First-principles data

compound, symmetry, functional, remark, largest atomic moment [μB], magnetisation [T], lead of parallel spins over the best other order [meV per magnetic atom], experiment
T′-neodymium cuprate, I4/mmm, r²SCAN+rVV10, 4f moments left out, 0.48, 0.00, -45, "ordered moment 1.3 μB (for Nd, 0.4 K, neutron diffraction)"
tetragonal RbFeCl4 (rubidium tetrachloroferrate(III)), I41/a, r²SCAN+U, -, 3.92, 0.00, -1, -